[DFT-r2SCAN] AlB2-type tantalum diboride, uniaxially strained by -2.4% along [11-20]: mean atomic volume = 9.0 Å3/atom; vs observed: unstrained TaB2 (P6/mmm): volume = 8.81 Å³/atom (diffraction)
[r2SCAN+rVV10] alpha-rhombohedral boron, -1% isotropic strain within the (0001) plane: mean atomic volume = 7.1 Å3/atom; vs observed: unstrained B (R-3m): volume = 7.32 Å³/atom (diffraction)
[PET-MAD-S 1.6 (machine-learned potential)] Li2CN2 [I4/mmm]: mean atomic volume = 11.7 Å3/atom; vs observed: volume = 11.78 Å³/atom (diffraction)
[DFT-PBE] blue gold (AuIn2), uniaxially strained by -1% along [001]: mean atomic volume = 24.7 Å3/atom; vs observed: unstrained AuIn2 (Fm-3m): volume = 22.91 Å³/atom (diffraction)
[MACE-MPA-0 (machine-learned potential)] smithsonite (zinc carbonate) [R-3c]: mean atomic volume = 9.9 Å3/atom; vs observed: volume = 9.39 Å³/atom (diffraction)
[DFT-PBE] hexagonal tungsten carbide, +1% isotropic strain within the (0001) plane: mean atomic volume = 10.7 Å3/atom; vs observed: unstrained WC (P-6m2): volume = 10.32 Å³/atom (diffraction)
[DFT (LDA)] rock-salt zirconium carbide [Fm-3m]: mean atomic volume = 12.5 Å3/atom; vs observed: volume = 12.98 Å³/atom (298 K, diffraction)
[rSCAN] PtK2 intermetallic [Fm-3m]: mean atomic volume = 36.0 Å3/atom
[PET-OMAD-S (machine-learned potential)] ordered Mg0.5Cd0.5GeO3 [R3]: mean atomic volume = 10.5 Å3/atom
[revPBE] rock-salt BaS [Fm-3m], +0.75% biaxial strain in the (111) plane: mean atomic volume = 34.6 Å3/atom; vs observed: unstrained BaS (Fm-3m): volume = 32.58 Å³/atom (diffraction)
[PET-MAD-S 1.6 (machine-learned potential)] rutile zinc fluoride, P = 4 GPa: mean atomic volume = 11.2 Å3/atom; vs observed: ZnF2 (P42/mnm) at ambient pressure: volume = 11.56 Å³/atom (293 K, diffraction)
[DFT-PBEsol] GaAl2Sb3 [P3m1]: mean atomic volume = 29.1 Å3/atom
[PET-OMAD-S (machine-learned potential)] ordered ZnTe0.75S0.25 [P-43m]: mean atomic volume = 25.6 Å3/atom
[PET-MAD-S 1.6 (machine-learned potential)] Al2BAs3 [I-4m2]: mean atomic volume = 19.7 Å3/atom
[SCAN] Cu [Fm-3m]: mean atomic volume = 11.4 Å3/atom; vs observed: volume = 11.81 Å³/atom (diffraction)
[DFT-PBEsol] hexagonal diamond silicon, P = 4 GPa: mean atomic volume = 19.3 Å3/atom; vs observed: Si (Fd-3m) at ambient pressure: volume = 20.02 Å³/atom (300 K, diffraction)
[MACE-MPA-0 (machine-learned potential)] strontium mercury oxide SrHgO2 [R-3m], -0.75% isotropic strain within the (0001) plane: mean atomic volume = 21.0 Å3/atom; vs observed: unstrained SrHgO2 (P3221): volume = 20.14 Å³/atom (diffraction)
[DFT-PBEsol] HfWCN [P3m1]: mean atomic volume = 11.0 Å3/atom
[revPBE] wurtzite CdSe [P63mc], at 2 GPa: mean atomic volume = 29.2 Å3/atom; vs observed: CdSe (P63mc) at ambient pressure: volume = 28.05 Å³/atom (diffraction)
[DFT-PBE] delta-titanium hydride [Fm-3m], P = 4.5 GPa: mean atomic volume = 7.0 Å3/atom; vs observed: TiH2 (Fm-3m) at ambient pressure: volume = 7.42 Å³/atom (diffraction)
[PET-OMAD-S (machine-learned potential)] ordered CdSe0.75S0.25 [P-43m]: mean atomic volume = 27.3 Å3/atom
[DFT-PBEsol] Ruddlesden-Popper strontium orthotitanate [I4/mmm], -3% isotropic strain within the (001) plane: mean atomic volume = 12.9 Å3/atom; vs observed: unstrained Sr2TiO4 (I4/mmm): volume = 13.58 Å³/atom (diffraction)
[non-SCC DFTB (tight binding)] β-cristobalite silica [I-42d], uniaxially strained by -1% along [001]: mean atomic volume = 14.1 Å3/atom; vs observed: unstrained SiO2 (P3221): volume = 12.54 Å³/atom (diffraction)
[DFT-PBE] zinc-blende AlAs [F-43m]: mean atomic volume = 23.6 Å3/atom; vs observed: volume = 22.67 Å³/atom (diffraction)
[DFT-r2SCAN] fluorite-type AuGa2, -1.5% isotropic strain within the (001) plane: mean atomic volume = 18.8 Å3/atom; vs observed: unstrained AuGa2 (Fm-3m): volume = 18.57 Å³/atom (diffraction)
[DFT-PBEsol] sodium (Na) [Im-3m]: mean atomic volume = 36.3 Å3/atom; vs observed: volume = 37.71 Å³/atom (5 K, diffraction)
[DFT-r2SCAN] AlB2N2P [P3m1], -1.5% isotropic strain within the (0001) plane: mean atomic volume = 9.3 Å3/atom
[SevenNet-l3i5 (machine-learned potential)] NiAs-type SnCu [P63/mmc], +1.2% biaxial strain in the (0001) plane: mean atomic volume = 19.5 Å3/atom; vs observed: unstrained SnCu (P63/mmc): volume = 19.33 Å³/atom (diffraction)
[DFT-PBEsol] Ru2RhPt intermetallic [I4/mmm]: mean atomic volume = 13.8 Å3/atom
[PET-MAD-S 1.6 (machine-learned potential)] WIr2Ti [P4/mmm]: mean atomic volume = 15.0 Å3/atom
[DFT-PBE] cadmium zinc sulfide Cd2ZnS3 [I-4m2]: mean atomic volume = 23.9 Å3/atom
[MS2] cadmium lead selenide CdPbSe2 [P-4m2]: mean atomic volume = 33.8 Å3/atom